K2SnTe3 (space group P-1) was studied in HSE06, where its atomic volume equals 42.2 Å^3/atom. As measured, K2SnTe3 (Cmce) has a volume of 36.01 Å³/atom (170 K, diffraction).

Within HSEsol, LiCu7In8Te16 (space group I-4) is found to have an atomic volume of 29.7 Å^3/atom.

Ba7PtAl16O32 (space group P1) was studied in r²SCAN0, where its atomic volume equals 14.5 Å^3/atom.

MgAl2O4 spinel (space group Fd-3m) was studied in r²SCAN+rVV10, where its atomic volume equals 9.4 Å^3/atom. As measured, MgAl2O4 (Fd-3m) has a volume of 9.45 Å³/atom (diffraction).

Fe13Ga3 (space group Amm2) was studied in r²SCAN, where its atomic volume equals 12.1 Å^3/atom.

Nb3Te2 (space group I4/mmm) was studied in vdW-DF-cx, where its atomic volume equals 21.9 Å^3/atom.

Ca47NiSn16O16 (space group Fmm2) was studied in r²SCAN, where its atomic volume equals 22.4 Å^3/atom.

Within r²SCANh, CaMg7Ga16Si8As32 (space group I-42m) is found to have an atomic volume of 23.2 Å^3/atom.

Sn3O4 (space group P21/c) was studied in r²SCAN, where its atomic volume equals 16.8 Å^3/atom.

Within r²SCAN, Pt5Zn2Si (space group Pbam) is found to have an atomic volume of 14.4 Å^3/atom.

CaIrO3-type Al2O3 (space group Cmcm) was studied in r²SCAN+rVV10, where its atomic volume equals 8.1 Å^3/atom. Experiment gives Al2O3 (R-3c) a volume of 8.47 Å³/atom (300 K, diffraction).

Na2WO4 (space group Fd-3m) was studied in r²SCAN+rVV10, where its atomic volume equals 13.2 Å^3/atom. Experimentally, Na2WO4 (Fd-3m) has a volume of 13.59 Å³/atom (298 K, diffraction).

TlPm4Te3 (space group Cmmm) was studied in r²SCAN+rVV10, where its atomic volume equals 31.3 Å^3/atom.

Within r²SCAN, Mg2HfIn3 (space group Cmmm) is found to have an atomic volume of 21.5 Å^3/atom.

Within r²SCAN+U, Co7SnB16O32 (space group C2) is found to have an atomic volume of 8.2 Å^3/atom.

Within r²SCAN, NaCaBN2 (space group I-4m2) is found to have an atomic volume of 17.6 Å^3/atom.

Ta3Se4 (space group R-3) was studied in r²SCAN+rVV10, where its atomic volume equals 22.8 Å^3/atom.

KAuI3 (space group P21/c) was studied in r²SCAN+rVV10, where its atomic volume equals 37.7 Å^3/atom. Experimentally, it has a volume of 39.01 Å³/atom (diffraction).

Within r²SCAN+U+rVV10, MnSn2O6 (space group Pbcn) is found to have an atomic volume of 10.8 Å^3/atom.

Sr7Al16GeSi16O64 (space group P-3) (no spin) was studied in r²SCAN, where its atomic volume equals 13.6 Å^3/atom.

YGe2 (space group Cmcm) was studied in r²SCAN, where its atomic volume equals 21.5 Å^3/atom.

Sr2CrMoO6 (space group C2/m) was studied in r²SCAN+U, where its atomic volume equals 12.1 Å^3/atom.

Ni5GaAs2 (space group Immm) was studied in r²SCAN, where its atomic volume equals 12.6 Å^3/atom.

Within r²SCAN+rVV10, BaIn2P2 (space group P21/m) is found to have an atomic volume of 27.2 Å^3/atom. As measured, BaIn2P2 (P21/m) has a volume of 26.92 Å³/atom (90 K, diffraction).

Cu2ZnGeTeS3 (space group Cm) was studied in r²SCAN, where its atomic volume equals 20.5 Å^3/atom.

γ-SnF2 (space group P41212) was studied in HSE06+D3, where its atomic volume equals 18.0 Å^3/atom. When SnF2 (P212121) is measured, the volume is 18.11 Å³/atom (diffraction).

Mg15NiS16 (space group I4/mmm) (no spin) was studied in r²SCANh, where its atomic volume equals 17.4 Å^3/atom.

Within r²SCAN, Ti3Ta2MoB4 (space group Amm2) is found to have an atomic volume of 11.8 Å^3/atom.

RuMo7Se16 (space group P1) (no spin) was studied in r²SCAN+rVV10, where its atomic volume equals 20.7 Å^3/atom.

Co3NiSi8 (space group Pm-3m) was studied in r²SCAN, where its atomic volume equals 12.6 Å^3/atom.

Ba3La4O9 (space group R3) was studied in r²SCAN, where its atomic volume equals 19.8 Å^3/atom.

Na2ZnBr4 (space group Pnma) was studied in r²SCAN+rVV10, where its atomic volume equals 28.7 Å^3/atom. In experiments on Na2ZnBr4 (Pnma), the volume is 29.81 Å³/atom (diffraction).